First-principles data

Formula; Symmetry; Case; Method; Remark; Highest zone-center phonon frequency [cm⁻¹]; experiment
AlGa5N6; P31m, trigonal; -; DFT-r2SCAN; without LO-TO splitting; 707; -
ordered In0.5Al0.5Sb; R3m, rhombohedral; +2.25% shear deformation between [11-20] and [0001]; DFT-PBE; without LO-TO splitting; 298; -
N2SSn2; P63/mmc, hexagonal; -; DFT-PBE; without LO-TO splitting; 553; -
zincblende carborundum; -; at p = 7.5 GPa; PW91; without LO-TO splitting; 804; SiC (3C (zinc blende), F-43m) at ambient pressure: highest zone-centre phonon 797.5 cm⁻¹ (292 K, FTIR reflectance)
CrIr3; Pm-3m, cubic; -; DFT-PBE; without LO-TO splitting; 179; -
BiKTe2; R-3m, rhombohedral; biaxial ε∥ = +0.8%, (0001) plane; DFT-r2SCAN; without LO-TO splitting; 127; -
GaN (gallium(III) nitride); -; +2.4% axial strain along [1-100] at fixed cross-section; PET-OMAD-S (machine-learned potential); without LO-TO splitting; 657; unstrained GaN (P63mc): highest zone-centre phonon 692 cm⁻¹ (300 K, inelastic x-ray scattering)
ordered Hg0.5Zn0.5S0.5Se0.5; R3m, rhombohedral; -; DFT-r2SCAN; without LO-TO splitting; 271; -
As2CoMnV2; R3m, rhombohedral; biaxial ε∥ = -1.5%, (11-20) plane; DFT-PBE; without LO-TO splitting; 342; -
PbHgS2; P3m1; -; PET-MAD-S 1.6+D3(BJ) (machine-learned potential); without LO-TO splitting; 267; -
θ-aluminium oxide; C2/m, monoclinic; biaxial ε∥ = +1%, (001) plane; rigid-ion Morse (force field); without LO-TO splitting; 924; unstrained Al2O3 (corundum, R-3c): highest zone-centre phonon 751 cm⁻¹ (ceramic, Raman backscattering)
HfTaSe4; -; sheet, +3% biaxial strain in its plane; DFT-r2SCAN; without LO-TO splitting; 234; -
MoSi2-type AlAu2; -; at p = 12 GPa; DFT-PBEsol; without LO-TO splitting; 244; -
BN (boron nitride); P-6m2, hexagonal; biaxial ε∥ = +3%, (0001) plane; vdW-DF; without LO-TO splitting; 1198; unstrained BN (hexagonal layered (h-BN), P63/mmc): highest zone-centre phonon 1365 cm⁻¹ (powder, Raman spectroscopy)
tetragonal NbRu; -; -; SevenNet-0 (machine-learned potential); without LO-TO splitting; 52; -
Al2NiRu; P4/mmm, tetragonal; -; DFT-PBEsol; without LO-TO splitting; 386; -
CeNi4Sn; Cmmm, orthorhombic; -; MACE-MPA-0 (machine-learned potential); without LO-TO splitting; 297; -
ordered W0.5Mo0.5Al5; P312, trigonal; -; EAM (force field); without LO-TO splitting; 280; -
YBO3 (yttrium orthoborate); Pm-3m, cubic; -; DFT-PBEsol; without LO-TO splitting; 607; -
CoNbPb; F-43m, cubic; biaxial ε∥ = +3%, (110) plane; PET-OMAD-S (machine-learned potential); without LO-TO splitting; 233; -
AuNi2; Immm, orthorhombic; -; DFT-PBEsol; without LO-TO splitting; 234; -
InGaAl2O6; Cm; -; MACE-MPA-0 (machine-learned potential); without LO-TO splitting; 744; -
rocksalt nickel monoxide; -; -; MACE-MPA-0 (machine-learned potential); "not the ground state; without LO-TO splitting"; 272; highest zone-centre phonon 399 cm⁻¹ (at room temperature, by infrared reflectivity, on a single crystal)
wurtzite aluminium arsenide; -; -; DFT-PBE; without LO-TO splitting; 350; AlAs (zinc blende, F-43m): highest zone-centre phonon 363 cm⁻¹ (Raman)